Computed values

Y$_2$Pt$_4$ZnAl$_3$ (space group P$\bar{4}$m2, No. 115) by DFT-r2SCAN => bulk modulus 140 GPa
La$_3$BeAlS$_7$ (space group P6$_3$, No. 173) by DFT-r2SCAN => bulk modulus 58 GPa
Ta$_2$MnFeIr$_2$Zn$_2$ (space group P$\bar{4}$m2, No. 115) by DFT-r2SCAN => bulk modulus 198 GPa
ScNiRhSi$_3$ (space group I4/mmm, No. 139) by DFT-r2SCAN => bulk modulus 160 GPa
Y$_2$Fe$_2$Ir$_3$B$_4$ (space group Fmmm, No. 69) by DFT-r2SCAN => bulk modulus 197 GPa
WRu$_3$ (space group I4/mmm, No. 139) by DFT-r2SCAN => bulk modulus 333 GPa
BaTe$_2$O$_6$ (space group Cmcm, No. 63) by DFT-r2SCAN => bulk modulus 87 GPa [observed: bulk modulus = 88 GPa (synchrotron X-ray diffraction in a diamond-anvil cell)]
Mn$_4$ZnGaN$_2$ (space group P$\bar{6}$m2, No. 187) by DFT-r2SCAN => bulk modulus 85 GPa
BaYAgTe$_3$ (space group Cmcm, No. 63) by r²SCAN+rVV10 => bulk modulus 41 GPa
WMn$_2$B$_4$ (space group Immm, No. 71) by DFT-r2SCAN => bulk modulus 274 GPa
Mg$_2$Ni$_3$Si Laves phase by DFT-r2SCAN => bulk modulus 140 GPa
YAlSn (space group Cmcm, No. 63) by DFT-r2SCAN => bulk modulus 72 GPa
CuAuF$_4$ (space group P$\bar{1}$, No. 2) by DFT-r2SCAN => bulk modulus 38 GPa
La$_2$CoGa$_2$ (space group P$\bar{1}$, No. 2) by DFT-r2SCAN => bulk modulus 53 GPa
MgTi$_3$Zn$_4$ (space group Pmmm, No. 47) by DFT-r2SCAN => bulk modulus 102 GPa
LaPdAu$_2$ (space group Cmcm, No. 63) by DFT-r2SCAN => bulk modulus 108 GPa
BiSb7Te12 (space group C2/m) by r²SCAN+rVV10 => bulk modulus 31 GPa
Ti$_3$CPN (space group P$\bar{3}$m1, No. 164) by DFT-r2SCAN => bulk modulus 221 GPa
NiTe$_6$O$_{13}$ (space group R$\bar{3}$, No. 148) by r²SCAN+U => bulk modulus 50 GPa
ZrCoRuGa (space group F$\bar{4}$3m, No. 216) by DFT-r2SCAN => bulk modulus 166 GPa
C6H4CuN5 (space group P-1) by r²SCAN+rVV10 => bulk modulus 24 GPa
Ba$_2$NiN$_2$ (space group I4/mmm, No. 139) by DFT-r2SCAN => bulk modulus 65 GPa
CuH$_{10}$As$_4$O$_{16}$ (space group P$\bar{1}$, No. 2) by r²SCAN+rVV10 => bulk modulus 38 GPa
CdMn$_2$Br$_6$ (space group P$\bar{3}$1m, No. 162) by r²SCAN+U+rVV10 => bulk modulus 22 GPa
LaCu2Si (space group R-3m) by DFT-r2SCAN => bulk modulus 94 GPa
antiperovskite Yb$_3$SnO (space group Pm$\bar{3}$m, No. 221) by DFT-r2SCAN => bulk modulus 70 GPa
Y$_3$GeS$_2$ (space group Immm, No. 71) by DFT-r2SCAN => bulk modulus 84 GPa
V$_4$Mn$_5$Ga (space group P4/mmm, No. 123) by DFT-r2SCAN => bulk modulus 95 GPa
ordered Ba$_{0.5}$Ca$_{0.5}$Au$_2$ (space group P6/mmm, No. 191) by DFT-r2SCAN => bulk modulus 61 GPa
CrNi$_2$Rh$_5$ (space group I4/mmm, No. 139) by DFT-r2SCAN => bulk modulus 232 GPa
BiAlO$_3$ (space group Pcca, No. 54) by DFT-r2SCAN => bulk modulus 99 GPa
TiCoIrAl (space group F$\bar{4}$3m, No. 216) by DFT-r2SCAN => bulk modulus 210 GPa